Computed values

compound; space group; case; method; remark; result; measured
VGeAs; No. 107; -; r2SCAN meta-GGA; -; volume 15 Å³ per atom; -
CuTl2PS2; No. 119; -; WC; -; lowest optical phonon at the zone centre (negative if imaginary) 29.20 cm⁻¹; -
Hf2TiSe4S2; No. 12; -; HSE06+D3(BJ); doubtful: it includes the strain energy of another functional's geometry; energy of mixing from Hf2TiS6 and Hf2TiSe6 in the C2/m structure -3.181 meV/atom; -
NbPt2; No. 139; -; GGA-PBEsol; -; bulk modulus 263 GPa; -
W4Pd; Fmmm; -; rev-vdW-DF2; doubtful: it includes the strain energy of another functional's geometry; formation energy 0.1 eV per atom; -
Ca3Sn2PbTe6; No. 12; +0.5% isotropic strain within the (001) plane; PET-OMAD-S (machine-learned potential); -; "energy relative to the unstrained cell 0.405 meV/atom; mean in-plane stress, positive in tension 0.406 GPa"; -
Cu2ZnBr4; No. 111; -; HISS; without LO-TO splitting; highest zone-center phonon frequency 209 cm⁻¹; -
ordered Fe3Sn0.5Ge0.5; No. 123; at the lattice parameters of Fe6AlGe; PET-OMat-S (machine-learned potential); -; lowest optical phonon at the zone centre (negative if imaginary) 111.0 cm⁻¹; -
Al2BN2P; Imm2; -; r2SCAN meta-GGA; -; "density 3.076 g/cm³; mean distance to the nearest neighbour 1.780 Å; lattice constant a 3.147 Å; lattice constant b 9.187 Å; lattice constant c 4.621 Å; mean distance from the Al site to its 3 nearest neighbours 1.924 Å"; -
MgScPtZn; F-43m; -; r2SCAN meta-GGA; without LO-TO splitting; highest zone-center phonon frequency 275 cm⁻¹; -
beta-gallium(III) selenide; -; +1.6% isotropic strain within the (001) plane; DFT-LDA; -; "energy relative to the unstrained cell 3.270 meV/atom; mean in-plane stress, positive in tension 1.306 GPa"; -
HfIn6; No. 225; -; DFT-LDA; -; theoretical band gap 0.0 eV; -
MgZn4SSe4; I-4m2; +2% uniaxial strain along [001]; GGA-PBEsol; -; "energy relative to the unstrained cell 1.333 meV/atom; uniaxial stress, positive in tension 0.979 GPa"; -
CoNiGe4; R-3m; -; HSE06 hybrid DFT; -; volume 15 Å³ per atom; -
CsCl; P63/mmc; -; GGA-PBEsol; -; volume 41 Å³ per atom; CsCl (Pm-3m): volume = 35.04 Å³/atom (diffraction)
Ag2InBS4; I-4; +1% biaxial strain in the (001) plane; GGA-PBEsol; -; "energy relative to the unstrained cell 0.848 meV/atom; mean in-plane stress, positive in tension 0.687 GPa"; -